compound & space group & system & theory & remark & result & observed \\
\hline
Mn3Fe6Ga3Ge2 & No. 25 & - & r²SCAN & - & largest atomic moment 3.18 μB; magnetisation 1.57 T; size of the spin polarisation at Fermi level 6 %; lead of parallel spins over the best other order 22 meV per magnetic atom & - \\
ZnO doped to 10^18.3 cm⁻³ with lithium and grown at 1300 °C in 10^−0.5 bar of hydrogen with the anion chemical potential a fraction 0.9 of the way from the anion-poor to the anion-rich limit & - & - & r2SCAN & hydrogen from H2 or its compound with the anion, whichever gives it the lower chemical potential & Fermi level at 300 K 0.164 eV; acceptor level 0.234 eV; log10 of the solubility per cm³ 21.22; supersaturation -1.43 eV & - \\
L12 ScAl3 & Pm-3m & (111) surface & r2SCAN+rVV10 & - & surface energy 1.51 J/m2 & - \\
Ba3AsN & P63/mmc & (10-10) surface & r2SCAN+rVV10 & - & surface energy 0.54 J/m2 & - \\
Cu3Rh/Co/Rh(111) under −2% strain & - & - & RPBE with the computational hydrogen electrode & - & overpotential of hydrogen evolution 0.14 V & - \\
tetragonal Cu3SnS4 & - & - & r²SCAN & - & formation energy -0.44 eV/atom & - \\
ThIrGe3 & I4mm & (100) surface & r2SCAN+rVV10 & - & surface energy 1.23 J/m2 & - \\
SrBe2N2 & No. 140 & - & r²SCAN & - & net magnetic moment 0.00 μB/atom & - \\
LaRh2P2 & No. 129 & - & r²SCAN & - & volume 17.0 Å³/atom & - \\
ZrSi2PoO8 & No. 119 & - & r²SCAN & - & density 5.75 g/cm³; energy above competing phases 25 meV/atom; cohesive energy 6.04 eV/atom & - \\
K2Li3InO4 & No. 72 & - & r²SCAN & - & volume 14.0 Å³/atom & - \\
Ba center in 6-nm-thick Ga24In12N36 & - & - & HSE06 configuration-coordinate curves, with band edges from PBE+U shifted to HSE06 & - & barrier to electron capture 0.109 eV & - \\
LiIn(CN2)2 & No. 60 & - & r²SCAN & - & net magnetic moment 0.00 μB/atom & - \\
Ta5Ni6Sn6 & No. 8 & - & r²SCAN & - & volume 18.3 Å³/atom & - \\
TlBiO2 & No. 15 & - & r²SCAN & - & net magnetic moment 0.00 μB/atom & - \\
antiperovskite Ca3SnO & - & - & GGA-PBE & - & net magnetic moment 0.00 μB/atom & - \\
Na3BaLaO4 & P21/m & element: Na, temperature: 600, vacancies: 2 & PET-MAD, by classical dynamics & an upper limit & log10 of Na's ionic conductivity (or its upper limit) at 600 K with 2% of its sites empty, in dynamics under a universal potential -0.65 S/cm & - \\
Mg4O3Cl2 & No. 164 & - & r²SCAN & - & density 3.05 g/cm³; cohesive energy 4.53 eV/atom & - \\
PbTi2O6 & No. 136 & - & HSE06+D3 & - & formation energy -2.35 eV/atom & - \\
BaNiGe2 & No. 63 & - & r²SCAN & - & density 6.51 g/cm³; energy above competing phases 98 meV/atom; cohesive energy 4.08 eV/atom; states at Fermi level 0.64 per eV per atom & - \\
β-MgPd3 & Pm-3m & - & r²SCAN & - & net magnetic moment 0.00 μB/atom & - \\
CsBaInSe3 & No. 63 & (130) surface plane & r2SCAN+rVV10 & - & surface energy 0.30 J/m2 & - \\
AcGaGe & No. 187 & (11-20) surface plane & r²SCAN & - & surface energy 0.75 J/m2 & - \\
Pb7Ge2Te10 & No. 166 & - & r²SCAN & - & volume 33.2 Å³/atom & - \\
lithium peroxide & No. 225 & - & GGA-PBE & - & volume 8.7 Å³/atom & LiO (P63/mmc): volume 8.37 Å³/atom (diffraction) \\
TlSn2As2 & R-3m & (01-15) surface & r2SCAN+rVV10 & - & surface energy 0.53 J/m2 & - \\
BaPd2Si & Pmmn & - & r²SCAN & - & density 6.86 g/cm³; energy above competing phases 8 meV/atom; cohesive energy 4.47 eV/atom; states at Fermi level 0.37 per eV per atom & - \\
tristrontium silicate & No. 130 & - & HSE & - & theoretical band gap 5.56 eV & - \\
MgAu2 & No. 139 & - & r²SCAN & - & volume 17.6 Å³/atom & - \\
Ba2Pt & No. 225 & - & GGA-PBE & - & volume 38.2 Å³/atom & - \\
BaIn2Te4 & P4/nbm & (111) surface & r2SCAN+rVV10 & - & surface energy 0.43 J/m2 & - \\
Ni31Ge6Si6 & P321 & - & GGA-PBEsol & - & theoretical band gap 0.00 eV & - \\